cubic ThO<sub>2</sub> by PBE0 -> length of lattice vector a 5.583 angstrom; vs measured: a = 5.601 Å (cubic)
MnSiO<sub>3</sub> clinopyroxene by SCAN -> length of lattice vector a 9.511 angstrom, b 9.284 angstrom, c lattice constant 5.325 angstrom, crystallographic angle β 102.44 degrees
alpha-TeO<sub>2</sub> by r²SCAN+D4 -> length of lattice vector a 4.806 angstrom, c lattice constant 7.646 angstrom; vs measured: a = 4.79 Å (α (paratellurite), single crystal)
O3-lithium cobaltate by vdW-DF2 -> length of lattice vector a 2.903 angstrom, c lattice constant 14.229 angstrom; vs measured: a = 2.817, c = 14.065 Å (O3 layered alpha-NaFeO2 type, 295 K, hexagonal setting, powder neutron diffraction)